Calculated properties

Calculations on HfTiO4 (hafnium titanate) (C2/m) with PET-OMAD-S (machine-learned potential) yield a V/N of 12.5 Å³ per atom. Calculations on the (010) surface of AgCuAl2 (Cm) (7.4 Å film) with PBE yield an average nearest-neighbour interatomic distance of 2.574 Å, an extent of the slab's atomic coordinates along the surface normal of 6.198 Å and a shortest interatomic distance of 2.474 Å. Calculations on In2Sb2Se3Te3 (Cm) with LDA yield a calculated energy band gap of 0.00 eV. With LDA, we obtain for the (1 0 0) surface plane of ReSi4V (C2/m) (15.4 Å slab) (remark: doubtful: it includes the strain energy of another functional's geometry) an E_surf of 2.71 J/m^2. Calculations on a neutral vacancy on the Ag sublattice (site 3 of 4) in Ag3As (trisilver arsenide) (P6_3cm) (silver-rich, 24 atoms/cell) with PET-MAD-S 1.6 (machine-learned potential) yield a defect formation enthalpy ΔH_f of 0.24 eV. Calculations on GaHg2In3Se8 (C2) with PBE (remark: doubtful: it includes the strain energy of another functional's geometry) yield a formation energy from the elements of -0.53 eV per atom. With PBE, we obtain for CoNiSi4 (P4/mmm) (remark: doubtful: it includes the strain energy of another functional's geometry) a formation energy from the elements of -0.43 eV per atom. Calculations on the (0 1 0) surface plane of orthorhombic magnesium germanium nitride (13.3 Å slab) with PBE+D3 yield an ionization energy of 5.30 eV. With r2SCAN, we obtain for the (010) surface of In3GaAs2Sb2 (Cm) (11.0 Å film) a CBM depth below vacuum of 4.13 eV. With PET-OMat-S (machine-learned potential), we obtain for neutral antisite Ni on the Si sublattice in CoHfNiSi2 (I-4m2) (25-atom supercell, elemental reference states) a defect formation enthalpy ΔH_f of 1.30 eV. With PBE, we obtain for a sheet of TaVS5 (Pmm2) (1 layer) a calculated energy band gap of 0.00 eV. Calculations on Ag4Cd3Cu4Zn (Pmm2) with PBEsol yield an average distance from Zn to its 16 nearest neighbors of 3.052 Å. With PBE0@PBE, we obtain for the (1 1 0) surface plane of zinc-blende ZnS (11.4 Å slab) a calculated energy band gap of 4.32 eV. In experiments on bulk ZnS (cubic, F-43m), the band gap is 3.68 eV (298 K). With PBEsol, we obtain for Nd2Zr2O7 (neodymium zirconium oxide) (Fd-3m) a V/N of 13.5 Å³ per atom. In experiments on it, the volume is 13.86 Å³/atom (diffraction). With MS2, we obtain for an As dopant on a Ge site (site 4 of 4) in Ge2Si5 (Imm2) (1 out of 8) (remark: doubtful: it includes the strain energy of another functional's geometry) an energy of substitution of 0.55 eV. With r2SCAN, we obtain for Sc substituting for Ti (11-fold site) in Ti (P6/mmm) (5.56% Sc) a unit cell dimension a of 4.590 Å, a c lattice constant of 2.847 Å, an average distance from the dopant site to its 11 nearest neighbors of 2.916 Å and a relative variation of the volume per atom of 1.656 %.